Calculated properties

CdSb-type zinc monoantimonide was studied in HSE06 hybrid DFT, where its C$_{33}$ equals 96.2 GPa, its C$_{44}$ equals 22.5 GPa and its C$_{66}$ equals 36.6 GPa. hexagonal beryllium (Be) (P6$_{3}$/mmc) was studied in SCAN, where its C$_{33}$ equals 384 GPa, its C$_{44}$ equals 177 GPa and its C$_{66}$ equals 148 GPa. Experiment gives Be (P63/mmc) a C33 of 336.4 GPa (hcp, single crystal), a C44 of 162.5 GPa (hcp, single crystal) and a C66 of 132.8 GPa (hexagonal, single crystal, 298 K). Within revPBE+D3, hexagonal SrIn$_{2}$As$_{2}$ (P6$_{3}$/mmc) is found to have a C$_{33}$ of 88.1 GPa, a C$_{44}$ of 27.0 GPa and a C$_{66}$ of 31.6 GPa. Within MS2, C14 TiCr2 (P63/mmc) is found to have a C$_{33}$ of 320 GPa, a C$_{44}$ of 49.2 GPa and a C$_{66}$ of 89.3 GPa. alpha-tungsten monocarbide was studied in HSE06+D3, where its C$_{33}$ equals 1118 GPa, its C$_{44}$ equals 367 GPa and its C$_{66}$ equals 277 GPa. When it is measured, the C33 is 972 GPa (single crystal, ultrasonic pulse-echo) and the C44 is 328 GPa (single crystal, ultrasonic pulse-echo). Within rVV10, tetragonal dimolybdenum nitride (Mo$_{2}$N) (I4$_{1}$/amd) is found to have a C$_{33}$ of 363 GPa, a C$_{44}$ of 41.2 GPa and a C$_{66}$ of 143 GPa. alpha-terbium metal was studied in revTPSS, where its C$_{33}$ equals 87.5 GPa, its C$_{44}$ equals 23.1 GPa and its C$_{66}$ equals 25.9 GPa. Measurements on it find a C33 of 74.4 GPa (hexagonal, single crystal, 298 K) and a C44 of 21.4 GPa (α, hcp, single crystal, 300 K, adiabatic). cassiterite (stannic oxide) was studied in HSE06 hybrid DFT, where its C$_{33}$ equals 454 GPa, its C$_{44}$ equals 101 GPa and its C$_{66}$ equals 206 GPa. When SnO2 (P42/mnm) is measured, the C33 is 449.6 GPa (single crystal), the C44 is 103.1 GPa (single crystal, 300 K) and the C66 is 207.4 GPa (single crystal). chromium germanium carbide MAX phase was studied in revTPSS, where its C$_{33}$ equals 359 GPa, its C$_{44}$ equals 124 GPa and its C$_{66}$ equals 81.4 GPa. cubic tricobalt tetraoxide (Co$_{3}$O$_{4}$) (Fd$\bar{3}$m) was studied in BLYP, where its C$_{33}$ equals 284 GPa, its C$_{44}$ equals 96.6 GPa and its C$_{66}$ equals 96.6 GPa. CABB double perovskite was studied in DFT (PBEsol), where its C$_{33}$ equals 45.6 GPa, its C$_{44}$ equals 7.2 GPa and its C$_{66}$ equals 7.2 GPa. Measurements on Cs2AgBiBr6 (Fm-3m) find a C44 of 8.56 GPa (single crystal, inelastic X-ray scattering). frankdicksonite (barium difluoride) was studied in DFT (PBE), where its C$_{33}$ equals 87.5 GPa, its C$_{44}$ equals 23.2 GPa and its C$_{66}$ equals 23.2 GPa. Experimentally, it has a C44 of 24.95 GPa (CaF2 type, single crystal, 295 K).